DFT (r2SCAN) gives Mg2PtAg in Pmmm a reflectance (450 nm) of 66 %, a reflectance (550 nm) of 70 %, a reflectance (633 nm) of 77 % and a reflectance (650 nm) of 78 %.
r²SCAN+U gives V3O4F2 in C2/m an energy above hull of 26 meV/atom and a density of 4.40 g/cm³.
Measurements on Co2Ta (Fd-3m) find a volume of 12.59 Å³/atom (diffraction). DFT (r2SCAN) predicts that cubic Laves phase Co2Ta has a volume of 12.8 Å³/atom.
r²SCAN+rVV10 gives Au2Cs3I7 in I4/mmm a nearest neighbours (Au–I) of 2.86 Å and a nearest neighbours (Cs–I) of 3.81 Å.
r²SCAN+U gives VZrRbF7 in Cmcm an electron mass (along b) of 39 m_e and an electron mass (along c) of 43 m_e.
DFT (r2SCAN) gives In3Ir2Sr3 in C2/m an electrons per atom (filled shells, Ir 5d) of 8.2, a band centre from the Fermi level (filled shells, Ir 5d) of -2.50 eV, an electrons per atom (filled shells, In 5s) of 1.5, a band centre from the Fermi level (filled shells, In 5s) of -5.31 eV, an electrons per atom (filled shells, In 5p) of 2.5 and a band centre from the Fermi level (filled shells, In 5p) of -1.79 eV.
DFT (r2SCAN) predicts that Pt8As in I4/mmm has an electrons per atom (filled shells, Pt 5d) of 8.9, a band centre from the Fermi level (filled shells, Pt 5d) of -3.34 eV, an electrons per atom (filled shells, As 4s) of 1.8, a band centre from the Fermi level (filled shells, As 4s) of -11.12 eV, an electrons per atom (filled shells, As 4p) of 3.1 and a band centre from the Fermi level (filled shells, As 4p) of -5.68 eV.
DFT (r2SCAN) gives SnAu4Sb3 in Imm2 a states at the Fermi level of 0.37 per eV per atom.